Computed values

SeTeZn$_{2}$ (No. 160) (R3m configuration, 25% heteroatomic pairs) was studied in HSE06, where its V/N equals 26.0 Å^3/atom.

Ge$_{3}$NbRu$_{4}$ (No. 47) was studied in r2SCAN, where its V/N equals 14.2 Å^3/atom.

Within r2SCAN, HfO$_{6}$Sr$_{2}$Zr (No. 12) is found to have a V/N of 13.8 Å^3/atom.

MoTaW$_{2}$ (No. 225) was studied in r2SCAN, where its V/N equals 16.3 Å^3/atom.

GeMoO$_{4}$ (No. 113) was studied in r2SCAN, where its V/N equals 10.4 Å^3/atom.

When BiF3 (Fm-3m) at ambient pressure is measured, the volume is 12.10 Å³/atom (295 K, diffraction). Within PET-OMAD-S (machine-learned potential), BiF$_{3}$ (No. 194) (under 7.5 GPa) is found to have a V/N of 12.1 Å^3/atom.

Within r2SCAN, Na3TaO4 (I-42m) is found to have a V/N of 15.8 Å^3/atom.

As measured, V2O5 (Pmmn) has a volume of 12.91 Å³/atom (diffraction). Within PBEsol, alpha-V2O5 (Pmmn) is found to have a V/N of 12.7 Å^3/atom.

CaMgMo$_{2}$N$_{6}$ (No. 1) ((010) biaxial strain, ε = -1%) was studied in r2SCAN, where its V/N equals 13.8 Å^3/atom.

In the lab, unstrained IrTi (P4/mmm) shows a volume of 15.21 Å³/atom (diffraction). Within HSE06, tetragonal IrTi (uniaxial [110] strain of -1.6%) is found to have a V/N of 14.7 Å^3/atom.

PbPd$_{5}$Re (No. 123) was studied in r2SCAN, where its V/N equals 17.3 Å^3/atom.

Within PBEsol, AgNi$_{2}$S$_{4}$V (No. 111) ((001) biaxial strain, ε = +1%) is found to have a V/N of 19.9 Å^3/atom.

MoNb$_{10}$ (No. 12) (under 8 GPa) was studied in PET-OMat-S (machine-learned potential), where its V/N equals 17.3 Å^3/atom.

Experimentally, TeZn (F-43m) at ambient pressure has a volume of 28.22 Å³/atom (diffraction). TeZn (No. 62) (under 0.5 GPa) was studied in PET-OMAD-S+D3(BJ) (machine-learned potential) (remark: doubtful: it relaxed to a cell whose proportions differ from the given one's by over 8%), where its V/N equals 25.6 Å^3/atom.

Al$_{2}$Fe$_{3}$Ge (No. 166) was studied in PET-OMat-S (machine-learned potential) (remark: not the ground state), where its V/N equals 13.1 Å^3/atom.

Pb2Se3 (C2/c) was studied in r2SCAN (remark: doubtful: it relaxed to a cell whose proportions differ from the given one's by over 8%), where its V/N equals 29.0 Å^3/atom.

Cu$_{3}$NS$_{4}$ (No. 121) was studied in r²SCAN+D3(BJ), where its V/N equals 15.3 Å^3/atom.

In experiments on CaGa2O4 (P21/c), the volume is 13.29 Å³/atom (diffraction). calcium-ferrite-type CaGa$_{2}$O$_{4}$ (No. 62) was studied in SevenNet-0 (machine-learned potential), where its V/N equals 10.7 Å^3/atom.

H₄PbNCl₃ (No. 146) was studied in r²SCAN+rVV10, where its V/N equals 19.1 Å^3/atom.

HgTi$_{2}$Zr$_{2}$ (No. 65) was studied in PET-OMat-S (machine-learned potential), where its V/N equals 20.4 Å^3/atom.

Mo$_{2}$SSe$_{7}$W$_{2}$ (No. 156) ((0001) biaxial strain, ε = +1%) was studied in rev-vdW-DF2, where its V/N equals 20.5 Å^3/atom.

Within HSE06, InNbO$_{8}$P$_{2}$ (No. 12) is found to have a V/N of 16.4 Å^3/atom.

YSn3 (Cmcm) (at 2 GPa) was studied in r²SCAN+SOC, where its V/N equals 25.9 Å^3/atom.

Within PBEsol, O$_{6}$Sb$_{2}$Sn (No. 15) ((001) biaxial strain, ε = -2.4%) is found to have a V/N of 12.5 Å^3/atom.

Within r2SCAN, InSbTe2 (P4/mmm) is found to have a V/N of 30.9 Å^3/atom.

Co$_{8}$Fe (No. 139) (uniaxial [100] strain of +2%) was studied in PBEsol, where its V/N equals 10.6 Å^3/atom.

C14H4Te12 (P21) was studied in r²SCAN+D3(BJ), where its V/N equals 21.5 Å^3/atom.

Ce$_{2}$Cl$_{5}$O$_{2}$ (No. 65) ((010) biaxial strain, ε = -1.5%) was studied in r²SCAN+D3(BJ)-ATM, where its V/N equals 26.1 Å^3/atom.

When unstrained BiIn (P4/nmm) is measured, the volume is 29.88 Å³/atom (diffraction). BiIn (No. 129) ((100) biaxial strain, ε = -1.2%) was studied in r2SCAN, where its V/N equals 31.2 Å^3/atom.

Within PBEsol, RbNaCdTe2 (P2/m) is found to have a V/N of 34.7 Å^3/atom.

Measurements on unstrained RhSn2 (I4/mcm) find a volume of 19.37 Å³/atom (diffraction). Within MACE-MPA-0 (machine-learned potential), RhSn$_{2}$ (No. 64) ((010) biaxial strain, ε = +1%) is found to have a V/N of 21.0 Å^3/atom.

Mg4PdZn2 (R-3m) was studied in HISS, where its V/N equals 18.8 Å^3/atom.